crystal	symmetry	observed	method	volume [Å³/atom]
hexagonal Zr3Ti2Ga3	P6_3/mcm	volume 18.94 Å³/atom (diffraction)	r2SCAN+rVV10	19
orthorhombic Sr2HfS4	Pbam	-	HSE06	25